1. triclinic AgNCO (P-1, #2): SOGGA calculated band gap 1.83 eV
2. GaAl2PAs2 (Imm2), -3% biaxial strain in the (100) plane, other dimensions held: GW (G0W0 from PBEsol) calculated band gap 1.70 eV
3. RuAl2 (Fddd), +1% biaxial strain in the (001) plane: DFT-HSE06 calculated band gap 0.64 eV; vs experimental value: unstrained RuAl2 (Fddd): band gap 0.3 eV (polycrystal, 95% dense, Arrhenius fit of resistivity above 500 K)
4. hexagonal ordered Si0.5Ge0.5 (P6_3mc, #186): GLLB-SC calculated band gap 0.91 eV; vs experimental value: Si0.5Ge0.5 (alloy, amorphous): optical gap 1.43 eV (film, hydrogenated a-Si,Ge:H, about 50 at.% Ge, magnetron sputtered, Tauc plot)
5. Ca3MgMo4O16 (C2), +4.5% shear strain between [001] and [010]: DFT-HSE06 calculated band gap 4.27 eV
6. orthorhombic MgCu2TiTe4 (Pmm2, #25): N12 calculated band gap 0.34 eV
7. Hf3Zr3N2 (R32), at 3 GPa: DFT-r2SCAN calculated band gap 0.00 eV
8. monoclinic ordered Ba0.5Ca0.5TiO3 (Cm, #8), with the lattice vectors of BaSrTi2O6: DFT-r2SCAN calculated band gap 2.60 eV